First-principles data

SevenNet-0+D3(BJ) (machine-learned potential) run on trigonal AlInGa2SbAs3 [P3m1, #156], 3 + 3 superlattice finished: formation energy from the elements = -0.22 eV/atom
WC run on hexagonal HfZrMo2N4 [P-6m2, #187], 2 + 2 superlattice finished: theoretical band gap = 0.00 eV
HSE06@PBE run on MoTe2, two-dimensional (2D) nanosheet, two layers, parallel, Te over Te (remark: doubtful: the step to a band edge, which was taken from another method's bands, may not hold here) finished: IP = 4.92 eV
r2SCAN+rVV10 run on orthorhombic AuSb4 [Ccce, #68] (remark: doubtful) finished: DOS within ~0.4 eV of E_F = 0.448 states/eV per atom
HSE run on B2PSb [R3m] finished: theoretical band gap = 0.95 eV
GGA-PBEsol run on MgLaScO4 [P4/nmm], 2 + 2 superlattice finished: theoretical band gap = 2.13 eV
GGA-PBE run on hcp Pd finished: theoretical band gap = 0.00 eV; vs experiment: Pd (phase not stated): band gap = 0 eV (a metal, no gap)
PET-OMat-S+D3(BJ) (machine-learned potential) run on hexagonal CsVI3 [P63/mmc, #194] finished: cell volume per atom = 38.1 Å^3/atom; vs experiment: volume = 38.72 Å³/atom (diffraction)
DFT-LDA run on monoclinic LiCuClBr [Pm, #6], 1 + 1 superlattice finished: Hill shear modulus = 6.69 GPa, polycrystalline Young's modulus (Hill) = 19.01 GPa, frequency of the highest optical mode at Γ in the computed cell = 409.1 cm^-1, ν (Hill average) = 0.421, longitudinal acoustic velocity (polycrystalline average) = 3.604 km/s, speed of sound (shear waves, polycrystal) = 1.328 km/s
PBE+D3(BJ) run on BiAsSe2Te, two-dimensional (2D) nanosheet, two layers, parallel, Te over Se (remark: doubtful) finished: IP = 5.61 eV
r²SCAN run on HfZrSe2Te2 [Pm] finished: DOS within ~0.4 eV of E_F = 0.177 states/eV per atom
r²SCAN run on hexagonal KSnP [P63mc, #186] finished: cell volume per atom = 29.6 Å^3/atom
PET-OMAD-S (machine-learned potential) run on tetragonal TiNbRu2Al4 [P-4m2, #115] (remark: doubtful: it relaxed to a cell whose proportions differ from the given one's by over 8%) finished: cell volume per atom = 14.6 Å^3/atom
PET-OMat-S (machine-learned potential) run on hexagonal V3Mn3Pb2 [P-6m2, #187] finished: formation energy from the elements = 0.26 eV/atom
DFT-LDA run on monoclinic AlGaNP [Pm, #6], 1 + 1 superlattice finished: DOS within ~0.4 eV of E_F = 0.076 states/eV per atom
GGA-PBE run on K2SeBr3Cl3 [R-3m], 2 + 2 superlattice (remark: doubtful) finished: directionally averaged hole effective mass (harmonic mean) = 1.580 m0
GGA-PBEsol run on PdPtTe2Se2 [P3m1], 1 + 1 superlattice finished: formation energy from the elements = -0.38 eV/atom
GGA-PBE run on monoclinic Ag2CuAuPd2Sn2 [Pm, #6], 2 + 2 superlattice finished: DOS within ~0.4 eV of E_F = 0.356 states/eV per atom
PET-OMAD-S (machine-learned potential) run on hexagonal BaLaAl2Si2 [P6/mmm, #191], 2 + 2 superlattice finished: formation energy from the elements = -0.37 eV/atom
DFT-LDA run on PtSe2, two-dimensional (2D) nanosheet finished: electron affinity χ = 4.50 eV
HSE run on MoS2, two-dimensional (2D) nanosheet, two layers, parallel, S over S finished: theoretical band gap = 2.15 eV
GGA-PBEsol run on MnCrN2F2 [Cmm2], 2 + 2 superlattice finished: density = 4.538 g/cc, ⟨d_NN⟩ = 1.857 Å, lattice constant a = 6.221 Å, b = 7.041 Å, unit-cell parameter c = 5.778 Å, average distance from Cr to its 6 nearest neighbors = 1.938 Å
GGA-PBEsol run on hexagonal TiZrN2 [P-6m2, #187] finished: DOS within ~0.4 eV of E_F = 0.292 states/eV per atom
HSE run on LaLuGeI2, two-dimensional (2D) nanosheet, two layers, parallel, I over Lu (remark: doubtful: the run may have ended in a false, metastable or unconverged electronic or spin state) finished: theoretical band gap = 0.52 eV
r²SCAN run on cubic BaZrO3 [Pm-3m, #221] finished: cell volume per atom = 14.9 Å^3/atom; vs experiment: volume = 14.73 Å³/atom (diffraction)
DFT-LDA run on PbI2, two-dimensional (2D) nanosheet, two layers, parallel, I over I finished: theoretical band gap = 2.25 eV
GGA-PBE run on HfTiZr2N4 [P-6m2], 3 + 3 superlattice finished: density = 8.449 g/cc, ⟨d_NN⟩ = 2.240 Å, lattice constant a = 3.127 Å, unit-cell parameter c = 32.36 Å, average distance from Hf to its 6 nearest neighbors = 2.259 Å, average distance from Ti to its 6 nearest neighbors = 2.202 Å
GGA-PBE run on trigonal CoNi2Cu [P3m1, #156] finished: DOS within ~0.4 eV of E_F = 1.131 states/eV per atom, spin polarisation in the vicinity of the Fermi level = -63.84 %, max. atomic spin moment m_s = 1.734 Bohr magnetons
r²SCAN run on YRhAs [I41md] finished: formation energy from the elements = -1.24 eV/atom
GGA-PBEsol run on monoclinic Nb2PSbS2 [Cm, #8] (remark: doubtful: it includes the strain energy of another functional's geometry) finished: formation energy from the elements = -0.74 eV/atom
GGA-PBE run on orthorhombic PdFeCoNi [Pmmm, #47] finished: cell volume per atom = 12.3 Å^3/atom
HSE06@PBE run on monoclinic Ga2PAs [Cm, #8] finished: theoretical band gap = 1.71 eV; vs experiment: Ga2PAs (alloy, F-43m): band gap = 2.0 eV (300 K)